DFT results

Formula  Space group  Case  Method  Mean atomic volume [Å³ per atom]  observed
CdCl2-type nickel chloride  -  under biaxial strain of -3% in the (0001) plane  r²SCAN+rVV10  18.7  unstrained NiCl2 (R-3m): volume 20.31 Å³/atom (diffraction)
Ti2CN  P-3m1, #164  -  GFN1-xTB (tight binding)  9.6  -